Simulation summary

PBE gives LaCuHf₂O₆ in P4/mmm, tetragonal (in the unit cell of LaCuTi₂O₆) an electron effective mass of 0.42 mₑ. SCAN gives Na₃InF₆ in Fm3̄m, cubic (remark: doubtful) a harmonic average of the effective mass of holes over crystal directions of 2.893 mₑ. MACE-MPA-0 (machine-learned potential) gives double perovskite Ba₂CoWO₆ a Voigt–Reuss–Hill shear modulus of 33.25 GPa, a modulus of elasticity (Hill average) of 91.09 GPa, a stiffness matrix element C11 of 132.2 GPa, a stiffness matrix element C12 of 108.6 GPa, a stiffness matrix element C44 of 64.45 GPa and a νH of 0.370. r²SCAN gives SnS₂ in I4̄2d, tetragonal ((001)-plane biaxial strain: +2.4%) a total energy per atom referenced to zero strain of 0.648 meV/atom and a mean in-plane stress σ∥ (positive = tensile) of 0.153 GPa. PBE+D3(BJ) gives YPbPI₂ in P6̄m2, hexagonal (6 GPa) a lowest optical phonon frequency at Γ (imaginary shown as negative) of -175.1 1/cm. PET-OMAD-S (machine-learned potential) gives Rb3Sb2Cl9 in P321 a ΔEf of -1.42 eV atom⁻¹. LDA predicts that InAl₂As₃ in P3m1, trigonal has an electron effective mass of 0.06 mₑ. PBE+D3(BJ) gives AsTaF₈ in Cmmm, orthorhombic an atomic volume of 15.2 A^3/atom. r²SCAN gives Cs4Si3Se3 in Fmm2 a ΔEf of -0.60 eV atom⁻¹. PBE predicts that ScTaH₂ in Pmmm, orthorhombic has an atomic volume of 11.5 A^3/atom. PBE predicts that Cs₂SnBr₃I₃ in Fmm2, orthorhombic has an a of 11.60 Å, a unit cell dimension b of 11.72 Å, a unit-cell edge length c of 11.77 Å, a ρ_calc of 4.170 g/cm³, a ⟨dNN⟩ of 3.067 Å and a d_min(I–first shell) of 2.888 Å. PBEsol predicts that BeZnSeTe in P3m1 has an electron effective mass of 0.21 mₑ. In the lab, GdN (Fm-3m) shows a saturation moment per atom of 3.3 μB (0 K). PBE gives GdN in Fm-3m a magnetization M of 3.50 μ_B/atom. PBE predicts that SnSi7Ge8 in Cm (-1.2% biaxial strain in the (100) plane) has a maximum first-shell Ge–neighbour separation r_max of 2.634 Å and a lattice strain perpendicular to the (100) planes of 0.451 %. rigid-ion Morse (force field) predicts that Mg₆ZnO₇ in R3̄m, rhombohedral (ε_[0001] = +0.8%, uniaxial) has an atomic volume of 9.5 A^3/atom. PBE predicts that Bi₂FeAlO₆ in P4/mmm, tetragonal has a ΔEf of -1.46 eV atom⁻¹. PBEsol gives Te₅Se₇ in P1, triclinic an a of 5.507 Å, a unit cell dimension b of 8.204 Å, a unit-cell edge length c of 8.287 Å, a ρ_calc of 6.075 g/cm³, a ⟨dNN⟩ of 2.562 Å and a d_min(Se–first shell) of 2.467 Å. PBEsol predicts that LiTiV₂O₆ in Cm, monoclinic (ε_biax = -2.4% in the (100) plane, all other strains zero) has a calculated energy gap of 0.00 eV. PBEsol gives K₃B₂Nb₃O₁₂ in P31m, trigonal ((0001)-plane biaxial strain: +2.4%) (remark: doubtful) a harmonic average of the effective mass of holes over crystal directions of 1.976 mₑ and a total energy per atom referenced to zero strain of 15.45 meV/atom. PBEsol gives La₂ReO₅ in P4/n, tetragonal a calculated smallest valence-to-conduction band gap at the same k-point of 0.799 eV. PET-MAD-S 1.6 (machine-learned potential) predicts that B₂NP in R3m, rhombohedral ((0001)-plane biaxial strain: +2%) has a total energy per atom referenced to zero strain of 10.53 meV/atom and a mean in-plane stress σ∥ (positive = tensile) of 9.286 GPa. RPBE gives CuGaW₂O₈ in P2, monoclinic (strained +1.5% in shear between [001] and [010]) a total energy per atom referenced to zero strain of 0.484 meV/atom and a σ_shear of 0.920 GPa. LDA gives ordered Si₀.₁₂₅Ge₀.₈₇₅ in P3m1, trigonal (remark: doubtful: so small a gap may close between the k-points) a calculated energy gap of 0.02 eV. PBEsol gives CoAl₂B₆ in R3̄m, rhombohedral a density of states N(E) averaged over approximately EF ± 0.2 eV of 0.379 states/eV per atom, a near-EF spin polarization of -50.57 % and a largest on-site spin moment of 1.364 Bohr magnetons. SevenNet-l3i5 (machine-learned potential) predicts that Sr₂Sc₂CAs₂ in P6̄m2, hexagonal (remark: without LO-TO splitting) has an ω_max(Γ) of 461 1/cm. PBE gives Si₂CGe in Cm, monoclinic ((010)-plane biaxial strain: -1.2%) a density of states N(E) averaged over approximately EF ± 0.2 eV of 0.118 states/eV per atom, a total energy per atom referenced to zero strain of 4.069 meV/atom and a mean in-plane stress σ∥ (positive = tensile) of -3.400 GPa. PBEsol predicts that Fe₂PdMn in P3m1, trigonal (ε_biax = +2% in the (0001) plane, all other strains zero) (remark: not the ground state; doubtful) has a ⟨dNN⟩ of 2.448 Å, a d_min(Mn–first shell) of 2.341 Å and a maximum first-shell Mn–neighbour separation r_max of 2.631 Å. PBEsol+SOC predicts that Ga2AlN2As in P3m1 has a density of states N(E) averaged over approximately EF ± 0.4 eV of 0.160 states/eV per atom. In experiments on unstrained HfCl4 (P2/c), the volume is 27.35 Å³/atom (diffraction). PET-OMAD-S+D3(BJ) (machine-learned potential) gives HfCl₄ in P2/c, monoclinic (ε_[001] = -0.5%, uniaxial) an atomic volume of 25.3 A^3/atom. In the lab, Ta2O5 (phase not stated) shows a band gap of 4.2 eV (300 K). PBE predicts that Ta₂O₅ in Cmmm, orthorhombic has a calculated energy gap of 2.20 eV. optB88-vdW gives Mg₂ZnO₃ in P3̄m1, trigonal an atomic volume of 9.8 A^3/atom. PBE gives double perovskite Ba₂LuSbO₆ a ΔEf of -2.65 eV atom⁻¹.